DFT results

Q: What does PBE0@PBE give for a 2D sheet of ordered PbTe0.75Se0.25 (remark: doubtful)?
A: The IP is 5.01 eV.

Task: estimate the PBEsol result for a 2D sheet of Mo2SeSTe2 (remark: doubtful).
Answer: IP 5.72 eV

Task: estimate the PBE result for a 2D sheet of WNbTaSe4S2 (remark: doubtful).
Answer: IP 5.64 eV

Task: estimate the PBEsol result for a neutral vacant chlorine site in a sheet of CdCl2 (36-atom cell) (remark: doubtful).
Answer: IP 5.26 eV

Task: estimate the RPBE+D3 result for the BeK4PAs (11-20) surface (R3m, no. 160) (8.5 Å film).
Answer: IP 2.64 eV

Q: What does PBE give for neutral sulfur on the selenium site in a sheet of ordered GaSe0.5S0.5 (48-atom cell)?
A: The IP is 5.52 eV.

Q: What does PBE+D3(BJ) give for the (110) surface of SnGe (F-43m) (4.3 Å film, hydrogen-capped)?
A: The IP is 4.85 eV.

Q: What does r2SCAN give for the rock-salt LiCl (110) surface (Fm-3m, no. 225) (5.4 Å film)?
A: The IP is 6.66 eV.

Q: What does revPBE give for a sheet of BN (P-6m2) (1 layer)?
A: The IP is 5.71 eV.

Task: estimate the r2SCAN result for a 2D sheet of ordered InTe0.5Se0.5 (remark: doubtful).
Answer: IP 5.93 eV

Task: estimate the optB86b-vdW result for the ordered Sn0.25Si0.25Ge0.5 (11-20) surface (R3m, no. 160) (8.4 Å film, hydrogen-capped).
Answer: IP 4.71 eV

Task: estimate the PBE+D4 result for the (010) surface of BiSb3SeTe5 (Cm) (8.5 Å film).
Answer: IP 4.76 eV

Q: What does AM05 give for the PdLi2O2 (010) surface (Immm, no. 71) (3.8 Å film)?
A: The IP is 3.78 eV.

Q: What does PBE+D3(BJ) give for a 2D sheet of GeSe2?
A: The IP is 4.93 eV.

Q: What does PBEsol give for the Al2NP (11-20) surface (R3m, no. 160) (3.4 Å film)?
A: The IP is 5.82 eV.

Task: estimate the SCAN result for a thin (11-20)-oriented layer of Na2HCl (about 7 Å thick ({110} on the underlying cubic axes), with I for the outermost Cl).
Answer: IP 5.55 eV

In the lab, the (110) surface of ZnS (F-43m) shows an ionisation energy of 7.5 eV ((110) face, photoemission).
Task: estimate the PBE result for the (110) surface of zinc-blende ZnS (F-43m) (11.4 Å film).
Answer: IP 6.04 eV

Q: What does optB88-vdW give for a 2D sheet of PtZrHfS6?
A: The IP is 6.57 eV.

Q: What does PBE give for the Cd2AsBr (11-20) surface (P3m1, no. 156) (4.2 Å film)?
A: The IP is 5.28 eV.

Task: estimate the PW91 result for a 2D sheet of GeSe.
Answer: IP 4.32 eV

Q: What does PBE give for the Si2CGe (110) surface (Pmc21, no. 26) (15.1 Å film)?
A: The IP is 4.89 eV.

Q: What does LDA give for a thin (110)-oriented layer of PbSe (about 13 Å thick, with Cd for the outermost Pb)?
A: The IP is 5.34 eV.

Q: What does LDA give for the ordered Sn0.25Ge0.75 (11-20) surface (P3m1, no. 156) (10.4 Å film, hydrogen-capped)?
A: The IP is 4.44 eV.

Task: estimate the PBE result for a 2D sheet of BiSb3S2Te4.
Answer: IP 5.21 eV

Q: What does HSE06@PBE give for the CdPbS2 (11-20) surface (R-3m, no. 166) (4.0 Å film)?
A: The IP is 5.67 eV.

Task: estimate the PBE result for a 2D sheet of SnGe2Sb6Te12.
Answer: IP 4.89 eV

Q: What does PBEsol give for the Al2GaIn2As5 (11-20) surface (R3m, no. 160) (6.2 Å film)?
A: The IP is 5.14 eV.

Task: estimate the HSE06 result for the O3-CoNaO2 (11-20) surface (7.2 Å film).
Answer: IP 4.74 eV

Task: estimate the PBE result for the YLaO3 (11-20) surface (P3m1, no. 156) (3.8 Å film).
Answer: IP 4.38 eV

Q: What does optB86b-vdW give for a 2D sheet of BiSbSe3 (R3m, no. 160) (2 layers) (remark: doubtful)?
A: The IP is 5.57 eV.

Task: estimate the PBE result for the (11-20) surface of InGaAsSb (R3m) (8.8 Å film).
Answer: IP 4.74 eV

Q: What does HSE06@PBE give for the ordered Hf0.5Zr0.5O2 (010) surface (Pmmn, no. 59) (5.4 Å film)?
A: The IP is 6.06 eV.